Simulation summary

compound & space group & functional & result & measured \\
\hline
tetragonal hafnium zirconium vanadium nitride (HfZrVN3) & I4mm, #107 & MACE-MPA-0 (machine-learned potential) & stiffness matrix element C44 88.50 GPa; polycrystalline Poisson's ratio ν (Hill average) 0.306; polycrystalline P-wave velocity 6.651 km s⁻¹; S-wave velocity of the polycrystalline material 3.516 km s⁻¹; θD from the mean sound velocity 523.8 K & - \\
MgZn3Sb2S & P4/mmm & PET-MAD-S 1.6 (machine-learned potential) & stiffness matrix element C44 21.79 GPa; polycrystalline Poisson's ratio ν (Hill average) 0.327; polycrystalline P-wave velocity 4.039 km s⁻¹; S-wave velocity of the polycrystalline material 2.049 km s⁻¹; θD from the mean sound velocity 237.8 K & - \\
trigonal Zr4Nb2CN5 & P-3m1, #164 & MACE-MPA-0 (machine-learned potential) & stiffness matrix element C44 133.5 GPa; polycrystalline Poisson's ratio ν (Hill average) 0.272; polycrystalline P-wave velocity 8.168 km s⁻¹; S-wave velocity of the polycrystalline material 4.575 km s⁻¹; θD from the mean sound velocity 665.9 K & - \\
LuGa3 & Pm-3m & DFT (PBE) & stiffness matrix element C44 36.55 GPa; polycrystalline Poisson's ratio ν (Hill average) 0.273; polycrystalline P-wave velocity 3.694 km s⁻¹; S-wave velocity of the polycrystalline material 2.065 km s⁻¹; θD from the mean sound velocity 257.3 K & Debye temperature 187 K (single crystal, Grüneisen-Bloch fit to resistivity) \\
Pt & Fm-3m & DFT (PBE) & stiffness matrix element C44 75.29 GPa; polycrystalline Poisson's ratio ν (Hill average) 0.385; polycrystalline P-wave velocity 4.069 km s⁻¹; S-wave velocity of the polycrystalline material 1.759 km s⁻¹; θD from the mean sound velocity 236.5 K & C44 76.5 GPa (fcc), Poisson's ratio 0.396 (fcc, 298 K, annealed), longitudinal speed of sound 3.96 km/s (polycrystal, 293 K), transverse speed of sound 1730 m/s, or 1.73 km/s (293 K), Debye temperature 234 K (bulk value, not surface) \\
Be5Sc & P6/mmm & PET-OMAD-S (machine-learned potential) & stiffness matrix element C44 131.6 GPa; polycrystalline Poisson's ratio ν (Hill average) 0.138; polycrystalline P-wave velocity 9.752 km s⁻¹; S-wave velocity of the polycrystalline material 6.320 km s⁻¹; θD from the mean sound velocity 950.2 K & - \\
rhombohedral magnesium cadmium zinc selenide (Mg2Cd4ZnSe7) & R3m, #160 & PET-OMAD-S (machine-learned potential) & stiffness matrix element C44 12.42 GPa; polycrystalline Poisson's ratio ν (Hill average) 0.368; polycrystalline P-wave velocity 3.770 km s⁻¹; S-wave velocity of the polycrystalline material 1.721 km s⁻¹; θD from the mean sound velocity 193.2 K & - \\
CdI2-type hafnium(IV) selenide & - & PET-OMAD-S+D3(BJ) (machine-learned potential) & stiffness matrix element C44 25.50 GPa; polycrystalline Poisson's ratio ν (Hill average) 0.199 & - \\
tetragonal Pt-Pd-Ga compound PtPdGa2 & P4/mmm, #123 & PET-OMat-S (machine-learned potential) & stiffness matrix element C44 37.16 GPa; polycrystalline Poisson's ratio ν (Hill average) 0.426 & - \\
hexagonal hafnium tungsten nitride (Hf2W3N5) & P-6m2, #187 & PET-OMat-S (machine-learned potential) & stiffness matrix element C44 98.30 GPa; polycrystalline Poisson's ratio ν (Hill average) 0.296; polycrystalline P-wave velocity 5.793 km s⁻¹; S-wave velocity of the polycrystalline material 3.120 km s⁻¹; θD from the mean sound velocity 467.2 K & - \\
rhombohedral Cd5Zn3S7Se & R3m, #160 & PET-MAD-S 1.6 (machine-learned potential) & stiffness matrix element C44 16.70 GPa; polycrystalline Poisson's ratio ν (Hill average) 0.356; polycrystalline P-wave velocity 4.350 km s⁻¹; S-wave velocity of the polycrystalline material 2.058 km s⁻¹; θD from the mean sound velocity 240.7 K & - \\
tetragonal Fe-Pt-Pd compound Fe3PtPd4 & P4/mmm, #123 & EAM (force field) & stiffness matrix element C44 90.80 GPa; polycrystalline Poisson's ratio ν (Hill average) 0.352; polycrystalline P-wave velocity 4.712 km s⁻¹; S-wave velocity of the polycrystalline material 2.253 km s⁻¹; θD from the mean sound velocity 316.3 K & - \\
rhombohedral Si5C3Ge2 & R3m, #160 & PET-OMAD-S (machine-learned potential) & stiffness matrix element C44 63.40 GPa & - \\
tetragonal lanthanum lutetium aluminum oxide (LaLuAl2O6) & P4/mmm, #123 & SevenNet-l3i5 (machine-learned potential) & stiffness matrix element C44 127.7 GPa; polycrystalline Poisson's ratio ν (Hill average) 0.265; polycrystalline P-wave velocity 6.899 km s⁻¹; S-wave velocity of the polycrystalline material 3.903 km s⁻¹; θD from the mean sound velocity 589.8 K & - \\
rhombohedral magnesium cadmium zinc oxide (MgCdZn2O4) & R3m, #160 & SevenNet-0 (machine-learned potential) & stiffness matrix element C44 24.21 GPa & - \\
tetragonal calcium titanium tin oxide (Ca2TiSnO6) & P4/mmm, #123 & rigid-ion Morse (force field) & stiffness matrix element C44 96.83 GPa; polycrystalline Poisson's ratio ν (Hill average) 0.252; polycrystalline P-wave velocity 8.004 km s⁻¹; S-wave velocity of the polycrystalline material 4.612 km s⁻¹; θD from the mean sound velocity 662.5 K & - \\
tetragonal Ga2NP & P-4m2, #115 & DFT (PBEsol) & stiffness matrix element C44 84.31 GPa; polycrystalline Poisson's ratio ν (Hill average) 0.263; empirical Vickers hardness estimate 10.06 GPa; polycrystalline P-wave velocity 6.448 km s⁻¹; S-wave velocity of the polycrystalline material 3.657 km s⁻¹; θD from the mean sound velocity 486.9 K & - \\
hexagonal HfSiC2 & P6_3mc, #186 & SevenNet-l3i5 (machine-learned potential) & stiffness matrix element C44 30.81 GPa; polycrystalline Poisson's ratio ν (Hill average) 0.353; polycrystalline P-wave velocity 5.775 km s⁻¹; S-wave velocity of the polycrystalline material 2.754 km s⁻¹; θD from the mean sound velocity 386.8 K & - \\
trigonal indium aluminum antimonide (InAlSb2) & P3m1, #156 & CHGNet 0.3.0 (machine-learned potential) & stiffness matrix element C44 1.57 GPa; polycrystalline Poisson's ratio ν (Hill average) 0.460; empirical Vickers hardness estimate 0.378 GPa; polycrystalline P-wave velocity 2.642 km s⁻¹; S-wave velocity of the polycrystalline material 0.721 km s⁻¹; θD from the mean sound velocity 76.18 K & - \\
cubic tantalum nickel silicide (TaNiSi) & F-43m, #216 & AM05 & stiffness matrix element C44 82.42 GPa; polycrystalline Poisson's ratio ν (Hill average) 0.326; polycrystalline P-wave velocity 5.594 km s⁻¹; S-wave velocity of the polycrystalline material 2.843 km s⁻¹; θD from the mean sound velocity 387.5 K & - \\
trigonal SiNbAlC & P-3m1, #164 & PET-OMat-S (machine-learned potential) & stiffness matrix element C44 4.22 GPa; polycrystalline Poisson's ratio ν (Hill average) 0.392 & - \\
EuRu2GaAs & I4mm & MACE-MPA-0 (machine-learned potential) & stiffness matrix element C44 44.10 GPa & - \\
CrZrN2 & P4/mmm & PET-OMat-S (machine-learned potential) & stiffness matrix element C44 101.2 GPa; polycrystalline Poisson's ratio ν (Hill average) 0.242; polycrystalline P-wave velocity 7.526 km s⁻¹; S-wave velocity of the polycrystalline material 4.392 km s⁻¹; θD from the mean sound velocity 654.0 K & - \\
cubic elemental silver (Ag) & Fm-3m, #225 & optB88-vdW & stiffness matrix element C44 40.24 GPa; polycrystalline Poisson's ratio ν (Hill average) 0.368; polycrystalline P-wave velocity 3.553 km s⁻¹; S-wave velocity of the polycrystalline material 1.622 km s⁻¹; θD from the mean sound velocity 207.7 K & C44 46.1 GPa, Poisson's ratio 0.37 (fcc, annealed), longitudinal speed of sound 3.6 km/s (isotropic), transverse speed of sound 1.6 km/s (isotropic), Debye temperature 215 K (fcc, 298 K) \\